r2SCAN predicts that BNiTa (No. 189) has a net magnetic moment of 0.00 μB/atom. r2SCAN+U predicts that Cu2NiO3 (No. 5) has a net magnetic moment of 0.00 μB/atom. r2SCAN predicts that AlMo3N5 (No. 31) has a net magnetic moment of 0.00 μB/atom. HSE06 predicts that GaRuO4 (I41md) has a net magnetic moment of 0.00 μB/atom. r2SCAN gives NbSi2Zr (No. 38) a net magnetic moment of 0.00 μB/atom. r2SCAN predicts that CNiSr (No. 12) has a net magnetic moment of 0.00 μB/atom. r2SCAN+rVV10 predicts that NO7Ta2 (No. 12) has a net magnetic moment of 0.10 μB/atom. r2SCAN predicts that Al12Be2Na2Ni7O36Sc (No. 6) (remark: the magnetic order is undecided) has a net magnetic moment of 0.05 μB/atom. r2SCAN+rVV10 gives Ba3BiCsPb (No. 26) a net magnetic moment of 0.00 μB/atom. r2SCAN gives Y2Mg2O5 (P21/m) a net magnetic moment of 0.00 μB/atom. r2SCAN+rVV10 predicts that AlGeTe (No. 166) has a net magnetic moment of 0.00 μB/atom. r2SCAN gives MnN2Re (No. 160) (remark: the magnetic order is undecided) a net magnetic moment of 1.01 μB/atom. HSE06 predicts that AlNZr2 MAX phase has a net magnetic moment of 0.00 μB/atom. r2SCAN gives HfN5NiY3 (No. 8) a net magnetic moment of 0.00 μB/atom. r2SCAN gives ZrNb2O5 (C2/m) a net magnetic moment of 0.00 μB/atom. r2SCAN gives Cu19Pd7Pt6 (No. 225) a net magnetic moment of 0.00 μB/atom. r2SCAN predicts that CoFe3 (No. 123) has a net magnetic moment of 2.44 μB/atom. Measurements on Fe0.75Co0.25 (alloy, Im-3m) find a saturation moment per atom of 2.45 μB (magnetization). r2SCAN+rVV10 gives FeP3N6 (P63mc) a net magnetic moment of 0.00 μB/atom. r2SCAN+rVV10 predicts that BiPaS4 (No. 26) has a net magnetic moment of 0.00 μB/atom. r2SCAN gives BiSi3Sn3 (No. 164) a net magnetic moment of 0.00 μB/atom. r2SCAN+rVV10 gives CoS6TiW2 (No. 57) a net magnetic moment of 0.00 μB/atom. r2SCAN gives LaNbO6Pt (No. 7) a net magnetic moment of 0.00 μB/atom. r2SCAN+U+rVV10 gives AgFeO6Se2 (No. 148) a net magnetic moment of 0.00 μB/atom. r2SCAN gives GeMgP4Sr3 (No. 19) a net magnetic moment of 0.00 μB/atom. r2SCAN predicts that Ga3LaO6 (No. 60) has a net magnetic moment of 0.00 μB/atom. r2SCAN gives GeO2Sr (No. 63) a net magnetic moment of 0.00 μB/atom. HSE06 gives F2K2O5SrTc2 (No. 139) a net magnetic moment of 0.00 μB/atom. r2SCAN gives BaGa5Ti3 (No. 51) (remark: the magnetic order is undecided) a net magnetic moment of 0.00 μB/atom. r2SCAN gives K2[B(OH)3](C4H2O4) (No. 19) a net magnetic moment of 0.00 μB/atom. r2SCAN predicts that Ba4Fe2Ge3O16Zn3 (No. 4) has a net magnetic moment of 0.00 μB/atom. r2SCAN+rVV10 predicts that OS3V2 (No. 12) has a net magnetic moment of 0.33 μB/atom. PBEsol predicts that Fe3C4H6S3 (No. 12) has a net magnetic moment of 0.00 μB/atom.